First-principles data

[MACE-MPA-0 (machine-learned potential)] YSmCuO4 (yttrium samarium copper oxide) (space group No. 107) (remark: without LO-TO splitting): ω_max(Γ) = 521 cm⁻¹
[PBE] Ag2ClBr (space group No. 166): volume = 23.4 Å3/atom
[r²SCAN] pyrite-type RuS2 (space group No. 205): me* = 0.36 m_e
[PBE] calcite-type FeBO3 (space group No. 167): largest on-site spin moment = 3.885 μB; vs observed: ordered moment = 4.7 μB (for Fe, at 77 K)
[MACE-MPA-0 (machine-learned potential)] HfSiGe2 (space group P3m1): volume = 23.9 Å3/atom
[rev-vdW-DF2] MoSeTe (space group Pm), -0.8% biaxial strain in the (001) plane: theoretical band gap Eg = 0.68 eV
[r²SCAN] TaHfMoC3 (tantalum hafnium molybdenum carbide) (space group No. 156): enthalpy of formation = -0.62 eV atom⁻¹
[PBE] Ru2RhNiAl4 intermetallic (space group No. 166), -2% uniaxial strain along [0001]: avg. transverse strain εT = 0.493 %
[r²SCAN] willemite-II Si3N4 (space group I-43d), at 1.5 GPa: theoretical min. direct gap = 4.847 eV; vs observed: Si3N4 (Fd-3m) at ambient pressure: band gap = 4.85 eV (powder, soft X-ray emission and absorption)
[r²SCAN] wurtzite ZnS (remark: without LO-TO splitting): ω_max(Γ) = 343 cm⁻¹; vs observed: ZnS (F-43m): highest zone-centre phonon = 278 cm⁻¹ (at 16 K, by Raman scattering)
[PBE] InAl3N3As (space group No. 156), on the lattice of InGa3N3As (remark: doubtful: the k-mesh, or the interpolation on it, may be too coarse): D(E) averaged from about 0.2 eV below to about 0.2 eV above EF = 0.127 states/eV per atom
[PBE0@PBE] KAsO2 (space group Pbcm), +2% biaxial strain in the (100) plane, other dimensions held: theoretical min. direct gap = 5.992 eV